Simulation summary

According to DFT-r2SCAN, calcium manganese oxide (CaMn4O8) (R-3m, No. 166) has a DOS near E_F (about ±0.4 eV) of 0.266 states/eV per atom, a degree of spin polarisation around E_F of -96.26 % and a largest atomic spin magnetic moment of 2.443 Bohr magnetons. At the DFT-PBE level, hafnium niobium nitride (HfNbN2) (P-6, No. 174) (in the HfWN2 lattice) shows a DOS near E_F (about ±0.4 eV) of 0.378 states/eV per atom. According to r2SCAN+rVV10, As3Nb4P5Ta4 (Pm, No. 6) (ε_[100] = +0.8%, uniaxial) has a DOS near E_F (about ±0.4 eV) of 0.202 states/eV per atom. According to DFT-PBE, CuO2 (Fd-3m) (-1% biaxial strain in the (001) plane) has a DOS near E_F (about ±0.4 eV) of 0.740 states/eV per atom, a degree of spin polarisation around E_F of 56.26 %, a largest atomic spin magnetic moment of 0.310 Bohr magnetons, a total energy per atom referenced to zero strain of -0.946 meV/atom and a direction-averaged in-plane stress σ_ip (positive for tension) of 0.426 GPa. According to DFT (LDA), CNV2 (P-3m1, No. 164) (treated as non-magnetic) has a DOS near E_F (about ±0.4 eV) of 0.739 states/eV per atom. According to DFT (LDA), tantalum niobium tungsten sulfide (TaNbW2S8) (P-6m2, No. 187) (in the TaNbW2Se8 lattice) (remark: doubtful) has a DOS near E_F (about ±0.4 eV) of 0.348 states/eV per atom. At the DFT-PBEsol level, Ti7NiSi8 (Cm) shows a DOS near E_F (about ±0.4 eV) of 0.517 states/eV per atom. According to PBE+U, Co2CuO4 spinel (+1.6% (001) biaxial strain) (remark: doubtful: the cells may be in different spin or electronic states, so their differences needn't come from the stated change) has a DOS near E_F (about ±0.4 eV) of 0.312 states/eV per atom, a degree of spin polarisation around E_F of 35.09 % and a largest atomic spin magnetic moment of 3.024 Bohr magnetons. According to DFT-PBEsol, C4NbSi2Ta (P3m1, No. 156) (40% unlike-species pairs, P3m1 ordering) has a DOS near E_F (about ±0.4 eV) of 0.368 states/eV per atom. According to r2SCAN+rVV10, NbW2MoS8 (P-6m2) has a DOS near E_F (about ±0.4 eV) of 0.183 states/eV per atom. According to GFN1-xTB (tight binding), Mo3ReS5Se3 (Cm, No. 8) (-1.2% (100) biaxial strain) has a DOS near E_F (about ±0.4 eV) of 0.262 states/eV per atom. At the DFT (LDA) level, CGePbSi (P3m1, No. 156) (at 3 GPa) shows a DOS near E_F (about ±0.4 eV) of 0.211 states/eV per atom. When Mn3AgN (Pm-3m) is measured, the ordered moment is 3.1 μB (for Mn, at 4.2 K). According to DFT-r2SCAN, manganese silver nitride (Mn3AgN) (P-4m2, No. 115) has a DOS near E_F (about ±0.4 eV) of 0.583 states/eV per atom and a largest atomic spin magnetic moment of 3.515 Bohr magnetons. According to DFT-PBEsol, molybdenum ruthenium iridium oxide (MoRu2IrO8) (Pmmm, No. 47) has a DOS near E_F (about ±0.4 eV) of 0.631 states/eV per atom, a degree of spin polarisation around E_F of 7.88 % and a largest atomic spin magnetic moment of 0.476 Bohr magnetons. According to DFT-PBE, CGe6Si5 (P3m1, No. 156) has a DOS near E_F (about ±0.4 eV) of 0.100 states/eV per atom. At the TPSS level, hafnium niobium cobalt silicide (HfNbCo2Si2) (Pmc21, No. 26) shows a DOS near E_F (about ±0.4 eV) of 0.609 states/eV per atom. At the DFT-PBE level, ordered Zr0.25Ti0.75Si2 (Pmm2, No. 25) shows a DOS near E_F (about ±0.4 eV) of 0.271 states/eV per atom. At the PBE+D3(BJ) level, AlAs6B5 (P-62m, No. 189) (remark: doubtful) shows a DOS near E_F (about ±0.4 eV) of 0.072 states/eV per atom. According to rVV10, Ga3GeTe7Y (P3m1, No. 156) has a DOS near E_F (about ±0.4 eV) of 0.458 states/eV per atom. At the DFT-PBE level, MoN2O2Re (Pc, No. 7) (at 6 GPa) shows a DOS near E_F (about ±0.4 eV) of 0.305 states/eV per atom. According to DFT-PBEsol, the Ag-Cu-Sn compound Ag3Cu3Sn2 (Pm, No. 6) has a DOS near E_F (about ±0.4 eV) of 0.263 states/eV per atom. According to DFT-PBE, the Ru-Ir-Cu-Al compound RuIrCu6Al8 (Cmmm, No. 65) (ε_[100] = +1%, uniaxial) has a DOS near E_F (about ±0.4 eV) of 0.304 states/eV per atom, a total energy per atom referenced to zero strain of 0.441 meV/atom and an axial stress under uniaxial loading (tensile positive) of 0.834 GPa. According to DFT-PBE, SSeTe2Ti2 (P3m1, No. 156) (in the Hf2SSeTe2 lattice) (remark: doubtful) has a DOS near E_F (about ±0.4 eV) of 0.427 states/eV per atom. At the DFT (LDA) level, molybdenum rhenium tin selenide (MoReSn2Se8) (P3m1, No. 156) shows a DOS near E_F (about ±0.4 eV) of 0.430 states/eV per atom. At the DFT-r2SCAN level, zirconium aluminum carbide (Zr4Al3C6) (P63/mmc, No. 194) (ε_[0001] = +3%, uniaxial) shows a DOS near E_F (about ±0.4 eV) of 0.091 states/eV per atom, a total energy per atom referenced to zero strain of 11.88 meV/atom and an axial stress under uniaxial loading (tensile positive) of 10.19 GPa. At the DFT-PBE level, GeHfSi7Ti7 (Pm, No. 6) (at 3 GPa) shows a DOS near E_F (about ±0.4 eV) of 0.394 states/eV per atom. At the PBE+D3(BJ) level, S2Se2TiZr (P3m1, No. 156) shows a DOS near E_F (about ±0.4 eV) of 0.237 states/eV per atom. At the DFT-PBE level, LaGa6 (P4/nbm) shows a DOS near E_F (about ±0.4 eV) of 0.222 states/eV per atom. According to WC, B35 FeGe (treated as non-magnetic) (remark: doubtful) has a DOS near E_F (about ±0.4 eV) of 1.519 states/eV per atom. According to DFT (LDA), lithium cobalt chloride (Li6CoCl8) (Fm-3m, No. 225) (remark: doubtful: the average over energy may be far from the value at the Fermi level itself, and can even change the other way) has a DOS near E_F (about ±0.4 eV) of 0.270 states/eV per atom and a degree of spin polarisation around E_F of -86.81 %. According to LDA (VWN), TiCoSi (Pnma) has a DOS near E_F (about ±0.4 eV) of 0.797 states/eV per atom. At the DFT-r2SCAN level, TaW2Mo2C5 (P3m1) (P3m1 order with 20% unlike pairs) shows a DOS near E_F (about ±0.4 eV) of 0.280 states/eV per atom and an energy per atom referenced to the P3m1-ordered phase with 7% unlike pairs of 0.504 meV/atom.